PET-OMat-S (machine-learned potential) predicts that rhombohedral In1 N2 Sc1 [R3m] (remark: without LO-TO splitting) has a highest optical phonon frequency at Γ of 565 cm-1.
DFT-LDA predicts that trigonal platinum disulfide [P-3m1] (remark: without LO-TO splitting) has a highest optical phonon frequency at Γ of 353 cm-1. Experiment gives PtS2 (P-3m1) a highest zone-centre phonon of 343 cm⁻¹ (film, Raman).